Computed values

Calculations on Zn7S2Se2Te3 (C2/m) (on the lattice of Sn7S2Se2Te3) with DFT (r2SCAN) (remark: without LO-TO splitting) yield a top zone-centre optical mode of 371 1/cm. With RPA@r²SCAN, we obtain for RhPt (R-3m, no. 166) an enthalpy of formation of -0.01 eV/atom. With MACE-MPA-0+D3(BJ) (machine-learned potential), we obtain for Rb2BaCd2O4 (C2/m, no. 12) (in the Cs2BaCd2O4 lattice) a lowest zone-centre optic mode frequency (negative when imaginary) of 48.23 1/cm. Calculations on K2InBr5 (C2, no. 5) with DFT (PBEsol) yield an elastic Debye temperature θD of 92.92 K. Calculations on ordered AgGaS0.5Te1.5 (C2, no. 5) (at 4.5 GPa) with PET-MAD-S 1.6 (machine-learned potential) yield a volume of 25.6 A^3/atom. Calculations on CuAgZnGeS4 (I-4, no. 82) (in the CuAgZnSnS4 lattice) with DFT (r2SCAN) yield a lowest zone-centre optic mode frequency (negative when imaginary) of 59.18 1/cm. Calculations on Ti2W (Cmcm, no. 63) with HSEsol+SOC (remark: doubtful: the k-mesh, or the interpolation on it, may be too coarse) yield a mean density of states in a window of roughly ±0.2 eV centred on EF of 0.744 states/eV per atom. With HSE06+D3, we obtain for HgPtCl6 (C2/m, no. 12) (-1.5% axial strain in the [001] direction) (remark: without LO-TO splitting) a top zone-centre optical mode of 348 1/cm. Calculations on zinc-blende cadmium sulfide (F-43m, no. 216) with PET-OMat-S (machine-learned potential) yield a volume of 26.1 A^3/atom. Experimentally, it has a volume of 24.81 Å³/atom (diffraction). Calculations on YInGa2N4 (I-4) with r²SCAN+D3(BJ)-ATM yield a static relative permittivity of 11.7. Calculations on ordered NbW0.5Mo4.5 (Immm, no. 71) with AM05 yield a mean density of states in a window of roughly ±0.4 eV centred on EF of 0.566 states/eV per atom. Calculations on YScCSe (P63mc, no. 186) with hybrid DFT (HSE06) yield an enthalpy of formation of -1.35 eV/atom. Calculations on Ca2LuWO6 (C2/m, no. 12) with hybrid DFT (HSE06) yield a calculated band gap Eg of 0.00 eV. Calculations on Ba2FeO3 (Immm, no. 71) with hybrid DFT (HSE06) (remark: doubtful) yield an incompressibility of 88 GPa. Calculations on SrAg2Si2 (I4/mmm, no. 139) (in the SrAg2Zn2 lattice) with WC yield a mean density of states in a window of roughly ±0.2 eV centred on EF of 0.378 states/eV per atom. Calculations on Ac2Se2Te (P-3m1, no. 164) with DFT (PBEsol) yield a volume of 34.4 A^3/atom.